Simulation summary

When a (001)-oriented CdCu2Rh2Mg3Sb4 surface (P-4m2, tetragonal) is calculated with r2SCAN, the r2SCAN E_ads(H2, molecular) is -0.14 eV. We ran r2SCAN, against HSE06's band edges on an I-for-Te substitution (I_Te) in ordered SiTe1.25Se0.75 (I-4, tetragonal) and found that its donor ionization energy ΔED from the conduction band edge is 1.65 eV, its acceptor energy level EA measured from the top of the valence band is 1.46 eV and its depth ΔE of the deepest defect level from the closer of Ec and Ev is 1.03 eV. We ran HSEsol on RhBiBa2O5 (Cmcm, orthorhombic) and found that its magnetic moment is 0.00 Bohr magnetons per atom. We ran r2SCAN on Sc2ZnSbI (R-3m) and found that its D_calc is 5.09 g/cm^3, its signed distance to the hull of all other phases (positive above) is 31 meV atom⁻¹ and its density of states at the Fermi level is 0.53 per eV per atom. We ran r2SCAN on Tc2Mo2VTi2 (R-3m, rhombohedral) and found that its D_calc is 8.56 g/cm^3, its E_coh per atom is 5.77 eV per atom and its density of states at the Fermi level is 0.519 per eV per atom. When Ti15PtO32 (P-4m2, tetragonal) is calculated with r2SCAN, the B0 is 194 GPa. We ran r2SCAN on Ga8Ba (I4/mmm, tetragonal) and found that its magnetic moment is 0.00 Bohr magnetons per atom. We ran r2SCAN on PbTlSbO6 (P312, trigonal) and found that its B0 is 135 GPa. We ran r2SCAN on a (311)-oriented ordered Sn0.025Ge0.625Si0.35 surface (P-4, tetragonal) (remark: may be polar) and found that its surface energy is 1.31 J m-2. We ran r2SCAN on a (102)-oriented GaHgCa2 surface (Pmc2_1, orthorhombic) and found that its r2SCAN E_ads(NH3, molecular) is -0.84 eV. We ran r2SCAN on CsRbCa2HfNb2O10 (Pmc21) and found that its average volume per atom is 14.7 Å3/atom. When Ca4Re25 (I-43m) is calculated with r2SCAN, the calculated energy gap is 0.00 eV. When Ta2Sc4C5 (P2/m, monoclinic) is calculated with r2SCAN, the D_calc is 6.94 g/cm^3, the signed distance to the hull of all other phases (positive above) is 8 meV atom⁻¹, the E_coh per atom is 7.13 eV per atom and the density of states at the Fermi level is 0.27 per eV per atom. We ran r2SCAN on a (102)-oriented Hf2CaN3 surface (Fddd, orthorhombic) and found that its surface energy is 1.56 J m-2. We ran r2SCAN on Ni2Fe5Nb4Si (C2/m, monoclinic) and found that its average volume per atom is 13.3 Å3/atom. We ran r2SCAN on the (100) surface of Sr3Ca3RhPd2 (Pnma) and found that its surface energy is 0.65 J m-2. When GaCoMn2 (Imm2, orthorhombic) is calculated with r2SCAN (remark: the magnetic order is undecided), the magnetic moment is 0.00 Bohr magnetons per atom. As measured, GaCoMn2 (F-43m) has a saturation moment per atom of 0.495 μB (polycrystal, 5 K, SQUID). We ran r2SCAN on a (101)-oriented NiHfB2 surface (Cmcm, orthorhombic) (non-spin-polarized) and found that its surface energy is 2.96 J m-2. We ran r2SCAN on RhPdTe2 (P-3m1, trigonal) and found that its modulus of rigidity is 27 GPa and its Young's modulus is 75 GPa. When SnPt2Cs (Pmmn, orthorhombic) is calculated with r2SCAN, the D_calc is 8.87 g/cm^3, the E_coh per atom is 4.24 eV per atom and the density of states at the Fermi level is 0.356 per eV per atom. We ran HSE06 on NbAsO5 (niobyl arsenate) (P-1, triclinic) and found that its calculated energy gap is 3.84 eV. When Sc8ThGe2S8 (P2/m) is calculated with r2SCAN, the signed distance to the hull of all other phases (positive above) is 33 meV atom⁻¹ and the density of states at the Fermi level is 0.33 per eV per atom. When TaKN2 (R-3m, rhombohedral) is calculated with r2SCAN+rVV10, the D_calc is 7.61 g/cm^3, the signed distance to the hull of all other phases (positive above) is 59 meV atom⁻¹ and the E_coh per atom is 5.79 eV per atom. When Re6V2NbN6 (P6_3/mmc, hexagonal) (rich: N) is calculated with r2SCAN, the surface energy γ of the lowest-energy face in its most stable termination at the nitrogen-rich limit is 1.11 J m-2 and the work function of the most stable termination of the lowest-energy surface in the N-rich limit is 6.28 eV. When a (31-42)-oriented IrLa7O12 surface (R-3, rhombohedral) is calculated with r2SCAN, the surface energy is 1.06 J m-2. When FeLi15O7N (Cm, monoclinic) is calculated with HSE06, the calculated energy gap is 3.92 eV. We ran r2SCAN on a (40-1)-oriented Sc3C2 surface (C2/m, monoclinic) and found that its surface energy is 1.32 J m-2. When RbSrLaP2O8 (P6_4, hexagonal) is calculated with HSE06, the calculated smallest direct band-gap energy Eg,dir is 6.30 eV. We ran r2SCAN on a (21-31)-oriented Sc3YC3 surface (R3c, rhombohedral) (remark: may be polar) and found that its surface energy is 1.75 J m-2. We ran BEEF-vdW, on RPBE's structures on a (11-21)-oriented Pt2YB surface (P6_222, hexagonal) and found that its E_ads(O) from BEEF-vdW is -2.81 eV. We ran r2SCAN on TaPdAg (P4/nmm) and found that its D_calc is 13.10 g/cm^3, its signed distance to the hull of all other phases (positive above) is 59 meV atom⁻¹, its E_coh per atom is 5.17 eV per atom and its density of states at the Fermi level is 0.43 per eV per atom. We ran r2SCAN on a (100)-oriented NbCsN2 surface (I-42d, tetragonal) and found that its surface energy is 1.34 J m-2.